Calculated properties

Fe2Ni3Ge (P-3m1), at 3 GPa
functional: r2SCAN meta-GGA
computed band gap: 0.00 eV

Sb4N6S (Pnnm)
functional: GGA-PBEsol
computed minimum vertical band gap: 0.701 eV

R-Nb2O5, -1.2% uniaxial strain along [001]
functional: r2SCAN meta-GGA
volume per atom: 13.9 Å3/atom
experiment: unstrained Nb2O5 (C2/m): volume = 14.64 Å³/atom (diffraction)

Na2ZnSiSe4 (I-42m)
functional: PET-MAD-S 1.6 (machine-learned potential)
frequency of the lowest Γ-point optical mode (negative values denote imaginary frequencies): 62.09 cm^-1

Li2ZnTi3O8 (P213), +1.6% biaxial strain in the (001) plane
functional: HSE06 hybrid DFT
computed band gap: 4.93 eV

ZrSi5C6 (P-4m2)
functional: GGA-PBEsol
E_f: -0.13 eV/atom

Fe3SnTe2 (P63/mmc)
functional: r2SCAN+rVV10
remark: without LO-TO splitting
maximum zone-center phonon frequency (no LO-TO splitting): 280 cm^-1

FeCo3N (Pm-3m), +2.4% uniaxial strain along [110], other dimensions held
functional: GGA-PBEsol
total magnetic moment per atom: 1.48 μB per atom

C10H6Cl2N2O4 (P-1), -1% biaxial strain in the (001) plane
functional: r2SCAN+D3(BJ)
distance from Cl to its farthest first-shell neighbor: 1.721 Å

Hf5C4O (R-3m)
functional: SevenNet-l3i5 (machine-learned potential)
bulk modulus B0: 214 GPa

Mg3Cd2Zn3O8 (Cm), at 12 GPa
functional: HSE06@PBE
computed minimum vertical band gap: 2.101 eV

BaLaPd2P2 (P-3m1), -1.2% biaxial strain in the (0001) plane
functional: vdW-DF-cx
computed band gap: 0.00 eV

K2O8IBr (I-4m2)
functional: M11-L
computed band gap: 3.54 eV

HfSc2Pt2Ag3 (Amm2), at 10 GPa
functional: r2SCAN+SOC
DOS within ~0.2 eV of EF: 0.498 states/eV per atom

brannerite-type ZnV2O6, +2% uniaxial strain along [001], other dimensions held
functional: r2SCAN meta-GGA
⟨dNN⟩: 1.752 Å
distance from oxygen to the closest atom in its first coordination shell: 1.674 Å
distance from O to its farthest first-shell neighbor: 1.847 Å

SnPtS4 (P-3m1)
functional: r2SCAN+D3(BJ)
volume per atom: 20.7 Å3/atom